DFT results

crystal  symmetry  case  experiment  theory  remark  result
V3B4  No. 71  uniaxial [100] strain of +2%, laterally clamped  -  SOGGA11  -  density of states within about 0.2 eV of the Fermi level 0.479 states/eV per atom; energy relative to the unstrained cell 5.808 meV/atom; uniaxial stress, positive in tension 10.65 GPa
Sc2TiS4  Cmmm  on the lattice of Sc2HfS4  -  PBEsol+SOC  -  magnetic moment 0.08 μB/atom
GeBi4Te7  No. 164  -0.8% [11-20] uniaxial strain  unstrained GeBi4Te7 (P-3m1): band gap = 0.21 eV (powder, temperature dependence of resistivity in the intrinsic region)  evGW0@PBEsol  -  calculated band gap 0.80 eV
Be2CdZnTe4  No. 156  -  -  DFT-PBEsol  -  calculated band gap 1.28 eV
Mn3W3Si2  No. 155  -  -  DFT-PBEsol  -  longitudinal speed of sound in a polycrystal 6.002 km/s; transverse speed of sound in a polycrystal 3.170 km/s; elastic Debye temperature 452.1 K
InN  F-43m  +2.4% uniaxial strain along [111], other dimensions held  -  GFN1-xTB (tight binding)  -  energy relative to the unstrained cell 3.670 meV/atom; uniaxial stress, positive in tension 2.867 GPa
TiTa2Mn  No. 123  -  -  SevenNet-l3i5 (machine-learned potential)  -  lowest optical phonon at the zone centre (negative if imaginary) 64.06 cm⁻¹
Sr2PtCu  R3m  -  -  DFT-PBEsol  -  density of states within about 0.2 eV of the Fermi level 0.692 states/eV per atom; mean Fermi velocity 4.178 10⁵ m/s; shear modulus (Hill average) 11.39 GPa; Young's modulus (Hill average) 30.04 GPa; elastic constant C11 73.78 GPa; elastic constant C12 35.78 GPa
CuInSnTe3Se  P1  -  -  DFT (LDA)  -  formation energy -0.21 eV/atom
ZrAu6Al  No. 123  -  -  EAM (force field)  doubtful: it relaxed to a cell whose proportions differ from the given one's by over 8%  lowest optical phonon at the zone centre (negative if imaginary) 50.11 cm⁻¹
Ba2YO3F  P4/nmm  -  -  hybrid DFT (HSE06)  -  lattice constant a 4.367 Å; lattice constant c 13.63 Å; density 5.501 g/cm³; mean distance to the nearest neighbour 2.347 Å
AgAl7  Cmmm  -  -  PET-MAD-S 1.6 (machine-learned potential)  -  shear modulus (Hill average) 41.34 GPa; Young's modulus (Hill average) 107.7 GPa; Poisson's ratio (Hill average) 0.302; longitudinal speed of sound in a polycrystal 6.156 km/s; transverse speed of sound in a polycrystal 3.275 km/s; elastic Debye temperature 432.5 K
HfZr2Cu  No. 123  -  -  PET-OMat-S (machine-learned potential)  -  volume 20.0 Å³/atom
LiHTe  No. 11  -  -  DFT (r2SCAN)  doubtful: it relaxed to a cell whose proportions differ from the given one's by over 8%  volume 20.9 Å³/atom
K2MgGeSe4  I-42m  -  -  MS-B86bl  -  calculated band gap 2.46 eV
ScNaSe2  R3m  -  -  HISS  -  calculated smallest direct gap 3.385 eV
NiMo3Se8  No. 148  -  -  DFT (LDA)  doubtful: it includes the strain energy of another functional's geometry  formation energy -0.17 eV/atom
MoGaN2  No. 156  -  -  DFT-PBEsol  -  elastic constant C13 153.0 GPa; elastic constant C33 521.8 GPa; elastic constant C44 59.84 GPa; Drude plasma energy (mean over directions) 3.987 eV; Drude plasma energy (in the basal plane) 3.370 eV; Drude plasma energy (along c) 4.997 eV
NaKInGaF6  No. 216  -  -  DFT (LDA)  doubtful  hole mass (harmonic mean over directions) 1.463 m_e
KBaSb  F-43m  -  -  PBEsol+D3(BJ)  -  Poisson's ratio (Hill average) 0.319; longitudinal speed of sound in a polycrystal 3.062 km/s; transverse speed of sound in a polycrystal 1.577 km/s; elastic Debye temperature 150.5 K
LaNi3Cu2  P6/mmm  -  -  DFT-PBEsol  without LO-TO splitting  highest zone-center phonon 301 cm-1
YTlSSe  No. 187  -1.2% [0001] uniaxial strain  -  LC-ωPBE  without LO-TO splitting  highest zone-center phonon 308 cm-1
Bi3AsSe3Te3  No. 160  -  -  HSE06+D3(BJ)  -  calculated band gap 0.82 eV
KAlC2O6  R-3  -  -  hybrid DFT (HSE06)  -  calculated smallest direct gap 7.143 eV
LiScCl4  No. 10  -  -  optB88-vdW  -  calculated band gap 2.82 eV
NaLaAuP  No. 216  -  -  DFT-PBEsol  doubtful  mean electronic relative permittivity 34.27; mean lattice thermal conductivity at 300 K 0.957 W/(m K); mean lattice thermal conductivity at 300 K with a single isotope of each element 0.957 W/(m K); long-wavelength refractive index (mean over directions) 5.854
MgNi2Zn3  P6/mmm  -  -  r²SCAN+rVV10  -  volume 14.0 Å³/atom
Mg3VRh4  No. 166  -  -  DFT (r2SCAN)  -  volume 14.3 Å³/atom
ThOsH6  No. 166  -  -  HISS  -  calculated smallest direct gap 4.269 eV
ordered Zr1.5Ti1.5Te2  No. 38  +2% [100] uniaxial strain  -  r²SCAN-L  doubtful  density of states within about 0.2 eV of the Fermi level 0.529 states/eV per atom
BiSbSTe2  No. 12  -  -  HSE06+D3(BJ)  -  formation energy -0.23 eV/atom
Mg3Mn3Se4Te2  No. 156  +3% biaxial (0001) strain at constant perpendicular cell length  -  AM05+U  not the ground state  largest spin moment on one atom 4.602 μB